Compound  Space group  Case  Method  Remark  Result  expt.
KEuPdO3  C2/m  -  DFT-r2SCAN  -  one-dimensional r.m.s. amplitude of vibration of potassium atoms at 298 K 0.111 Å; one-dimensional r.m.s. amplitude of vibration of europium atoms at 298 K 0.076 Å; one-dimensional r.m.s. amplitude of vibration of palladium atoms at 298 K 0.069 Å; one-dimensional r.m.s. amplitude of vibration of oxygen atoms at 298 K 0.097 Å  -
magnesium vanadium oxide MgVO3  Cmcm  T/K = 600  r2SCAN+U  -  intragranular κ_lat along the a axis (grain size 100 nm) 4.3 W/(m·K); b-axis κ_ph within one 100 nm crystallite 3.3 W/(m·K); lattice contribution to the thermal conductivity along c within one grain of size 100 nm 5.0 W/(m·K)  -
Ba10MnRu4O20  I4/mmm  -  r2SCAN+U  -  one-dimensional r.m.s. amplitude of vibration of barium atoms at 0 K 0.035 Å; one-dimensional r.m.s. amplitude of vibration of manganese atoms at 0 K 0.036 Å; one-dimensional r.m.s. amplitude of vibration of ruthenium atoms at 0 K 0.030 Å; one-dimensional r.m.s. amplitude of vibration of oxygen atoms at 0 K 0.060 Å  -
Zr2Ni2AlBi intermetallic  I-42d  -  DFT-r2SCAN  -  average Zr vibrational frequency ω_av 173 cm^-1; average Ni vibrational frequency ω_av 195 cm^-1; average Al vibrational frequency ω_av 277 cm^-1; average Bi vibrational frequency ω_av 112 cm^-1  -
KPrGeSe4  P21  -  r2SCAN+rVV10 and r2SCAN  -  elastic stiffness C11 60.0 GPa; elastic stiffness C12 14.5 GPa; elastic stiffness C13 12.5 GPa; elastic stiffness C22 54.6 GPa; elastic stiffness C23 10.3 GPa; elastic stiffness C33 35.6 GPa  -
Ba6SrZr(BO3)6  R-3  holes  r2SCAN + spin-orbit coupling  The holes are so heavy that they may hop rather than move in bands, which the calculation assumes  (PF/τ)_max (300 K) 7.5 ×10¹⁰ W/(m K² s); (PF/τ)_max (600 K) 7.7 ×10¹⁰ W/(m K² s); (PF/τ)_max (900 K) 7.5 ×10¹⁰ W/(m K² s)  -
scandium lead carbide Sc3PbC  Pm-3m  -  DFT-r2SCAN  -  highest phonon frequency ω_max 550 cm^-1; average phonon frequency ⟨ω⟩ 244 cm^-1; equivalent Debye temperature for the first phonon frequency moment 469 K; largest phonon DOS gap 116 cm^-1; vibrational zero-point energy 45.4 meV/atom; specific heat at constant volume at 298 K 0.306 J g⁻¹ K⁻¹  -
gold antimonide AuSb2  Pa-3  -  PBEsol + spin-orbit coupling  -  λ 0.45; share of the total EPC constant due to the three lowest-frequency phonon branches 26 %; superconducting transition temperature 0.30 K; anisotropic T_c 0.39 K; critical temperature T_c estimated with McMillan's equation 0.36 K; Allen-Dynes superconducting critical temperature 0.36 K  superconducting temperature 0.58 K
Sm2Ta2O7Cl2  C2/m  at 600 K  DFT-r2SCAN  -  phonon frequency at 50% of cumulative κ_lat (grain size 100 nm) 80 cm^-1; phonon frequency at 90% of cumulative κ_lat (grain size 100 nm) 373 cm^-1  -
Sr7H12Br2  P-6  p-type transport  HSE06 + spin-orbit coupling  -  S (900 K, doping 1e+18 cm⁻³) 790 μV/K; S (900 K, doping 1e+19 cm⁻³) 592 μV/K; S (900 K, doping 1e+20 cm⁻³) 394 μV/K; S (900 K, doping 1e+21 cm⁻³) 198 μV/K  -
CoBa2Si2O7  C2/c  T/K = 600  r2SCAN+U  -  κ_lat (a axis) 1.9 W/(m·K); lattice contribution to the b-axis thermal conductivity 1.4 W/(m·K); κ_L along c 1.9 W/(m·K)  -
calcium rhodium oxide Ca3RhO6  R-3  T/K = 600  DFT-r2SCAN  -  phonon frequency below which 50% of the heat is carried 66 cm^-1; phonon frequency below which 90% of the heat is carried 169 cm^-1  -
cubic SnSrO3  -  p-type transport  r2SCAN + spin-orbit coupling  -  S (300 K, doping 1e+18 cm⁻³) 719 μV/K; S (300 K, doping 1e+19 cm⁻³) 521 μV/K; S (300 K, doping 1e+20 cm⁻³) 325 μV/K; S (300 K, doping 1e+21 cm⁻³) 146 μV/K  -
La4Ge3S12  R3c  -  DFT-r2SCAN  -  one-dimensional r.m.s. amplitude of vibration of lanthanum atoms at 0 K 0.041 Å; one-dimensional r.m.s. amplitude of vibration of germanium atoms at 0 K 0.041 Å; one-dimensional r.m.s. amplitude of vibration of sulfur atoms at 0 K 0.055 Å  -
calcium gold fluoride CaAu2F8  I422  T/K = 300  DFT-r2SCAN  -  median mean free path of heat carriers 19 nm; median group velocity of heat-carrying phonons 1.7 km s⁻¹; median relaxation time of heat-carrying phonons 11 ps  -
NbOBr3  P-421m  T/K = 300  r2SCAN+rVV10  -  phonon frequency below which 50% of the heat is carried 222 cm^-1; phonon frequency below which 90% of the heat is carried 788 cm^-1  -
stannite-type SnCdCu2Te4  -  -  HSE06 + spin-orbit coupling  -  Seebeck coefficient S (undoped, DOS scattering, 300 K) -320 μV/K; Seebeck coefficient S (undoped, DOS scattering, 600 K) -277 μV/K; Seebeck coefficient S (undoped, DOS scattering, 900 K) -200 μV/K  -
CuN2F2  C2/m  -  r2SCAN+rVV10 and HSE06  -  high-frequency dielectric constant ε_∞ 2.11; ε_ionic 1.29; refractive index (RI) 1.45; double refraction 0.080; sub-bandgap reflectance 0.034; clamped-ion polarisability 4.43 Å³ per formula unit  -
MgCu2SiSe4  I-42m  T/K = 600  DFT-r2SCAN  -  lattice thermal conductivity κ_L 2.1 W/(m·K); isotope-pure lattice thermal conductivity (LTC) 2.1 W/(m·K); lattice thermal conductivity at a crystallite size of 100 nm 1.3 W/(m·K); phonon thermal diffusivity 1.1 mm²/s; isochoric volumetric heat capacity 1.85 MJ/(m³ K); heat-capacity-weighted anharmonic linewidth-to-frequency ratio in percent 5.7  -
LaPdGa6 intermetallic  P4/mmm  -  DFT-r2SCAN  -  ħω_ph at 50% of cumulative ρ(77 K) 9.7 meV  -
zircon-type SmAsO4  -  T/K = 300  DFT-r2SCAN  -  κ_lat (a axis) 9.9 W/(m·K); lattice contribution to the b-axis thermal conductivity 9.9 W/(m·K); κ_L along c 13 W/(m·K)  -
AgErP2Se6  P-31c  -  r2SCAN and r2SCAN+rVV10  -  static relative permittivity 11.3  -
calcium bismuth oxide Ca4Bi6O13  Amm2  n-type carriers  HSE06 + spin-orbit coupling  -  S (600 K, doping 1e+18 cm⁻³) -599 μV/K; S (600 K, doping 1e+19 cm⁻³) -401 μV/K; S (600 K, doping 1e+20 cm⁻³) -203 μV/K; S (600 K, doping 1e+21 cm⁻³) -37 μV/K  -
sodium palladium selenide Na2PdSe2  Cmc21  n-type carriers  HSE06 + spin-orbit coupling  -  S (300 K, doping 1e+18 cm⁻³) -569 μV/K; S (300 K, doping 1e+19 cm⁻³) -371 μV/K; S (300 K, doping 1e+20 cm⁻³) -179 μV/K; S (300 K, doping 1e+21 cm⁻³) -44 μV/K  -